Computed values

In experiments on Si3N4 (P63/m), the formation enthalpy is -828 kJ/mol (powder, 298.15 K, fluorine combustion calorimetry). beta-Si3N4 (P63/m) was studied in r²SCAN+rVV10, where its formation energy equals -1.34 eV/atom.